Compound & Space group & Case & Functional & Result & lab value \\
\hline
Ti4C3As & P63/mmc & - & PET-OMat-S (machine-learned potential) & single-crystal elastic constant C44 141.4 GPa; Voigt-Reuss-Hill Poisson ratio ν$_{VRH}$ 0.244 & - \\
Sr$_2$CuGaO$_3$S & P4/nmm, tetragonal & (100) face, slab thickness = 9.6 Å & r²SCAN+D4 & computed smallest direct gap 0.339 eV & bulk Sr2CuGaO3S (P4/nmm): band gap = 2.43 eV (powder, diffuse reflectance) \\